Crystal & Space group & Method & Remark & ΔE$_f$ [eV per atom] & experimental value \\
\hline
orthorhombic W$_2$VGeSi$_5$ & #42 & r2SCAN+rVV10 & doubtful: it includes the strain energy of another functional's geometry & -0.3 & - \\
monoclinic NbTa$_2$Te$_4$ & #6 & PBEsol & - & -0.4 & - \\
NaLa2TlS4 & P2/m & HSE06 & - & -1.8 & - \\
LaY2In & I-4m2 & PBEsol & - & -0.3 & - \\
YSc4Hf & Amm2 & PBEsol & - & 0.0 & - \\
orthorhombic ordered Cd$_{0.6}$Zn$_{0.4}$Se$_{0.4}$Te$_{0.6}$ & #44 & optB88-vdW & doubtful: it includes the strain energy of another functional's geometry & -0.5 & - \\
orthorhombic ZnKRbGe & #38 & AM05 & - & -0.1 & - \\
rhombohedral Sn$_2$Pd$_4$YMg & #166 & PET-OMAD-S (machine-learned potential) & - & -0.8 & - \\
monoclinic Ni$_7$Pt$_5$ & #12 & PBEsol & - & 0.0 & - \\
rhombohedral Pd$_6$Te$_5$S & #155 & LDA & doubtful: it includes the strain energy of another functional's geometry & -0.3 & - \\
orthorhombic Al$_5$Pd$_6$ & #71 & HSE06 & doubtful: it includes the strain energy of another functional's geometry & -1.0 & - \\
tetragonal Sn$_2$GaAg & #123 & r2SCAN & - & 0.2 & - \\
AlB2-type hafnium diboride & #191 & vdW-DF-cx & doubtful: it includes the strain energy of another functional's geometry & -1.1 & formation enthalpy -336.1 kJ/mol \\
monoclinic ordered Hf$_{0.5}$Zr$_{3.5}$PtCu & #8 & r2SCAN & - & -0.5 & - \\
tetragonal PbSnZnRh$_4$Fe & #119 & PBEsol & - & -0.2 & - \\
rhombohedral TlKI$_2$ & #166 & MACE-MPA-0 (machine-learned potential) & - & -1.2 & - \\
trigonal Zn$_2$MgSSe$_2$ & #156 & r2SCAN & - & -1.1 & - \\
tetragonal Sn$_3$Sb$_2$As & #139 & r2SCAN & - & 0.0 & - \\
Rh2In3 & P-3m1 & r2SCAN & - & -0.5 & - \\
MoSi2-type Au2Al & I4/mmm & MACE-MPA-0 (machine-learned potential) & - & -0.3 & Au2Al (phase not stated): formation enthalpy -25 kcal/mol (298 K) \\
tetragonal ordered ScHf$_{2.5}$Zr$_{0.5}$N$_4$ & #139 & PET-OMat-S (machine-learned potential) & - & -1.9 & - \\
trigonal Sn$_3$Ge$_4$C & #156 & HSE06 & doubtful: it includes the strain energy of another functional's geometry & 0.4 & - \\
tetragonal VCs$_2$Cl$_4$Br$_2$ & #139 & r2SCAN & - & -1.8 & - \\
PtAg2 & P-3m1 & LDA & doubtful: it includes the strain energy of another functional's geometry & 0.0 & - \\
CdPbAsSb & Cc & PBEsol & - & 0.1 & - \\
YTaIr2Sb2 & Pmn21 & PBEsol & - & -0.7 & - \\
Co11PbSi4 & Pm-3m & r2SCAN & doubtful & 0.0 & - \\
tetragonal Zr$_4$HfC$_4$N & #139 & r2SCAN+D3(BJ)+SOC & doubtful: it includes the strain energy of another functional's geometry & -1.3 & - \\
tetragonal AgPd$_4$Ca$_2$Sb$_3$ & #115 & HSE06 & doubtful: it includes the strain energy of another functional's geometry & -0.8 & - \\
Ti3Mo & Fm-3m & revTPSS & doubtful: it includes the strain energy of another functional's geometry & 0.0 & - \\
monoclinic BiSb$_3$Se$_2$Te$_4$ & #6 & PET-OMAD-S+D3(BJ) (machine-learned potential) & - & -0.2 & - \\
orthorhombic Ir$_6$Hf$_5$Mg & #71 & r2SCAN & - & -0.9 & - \\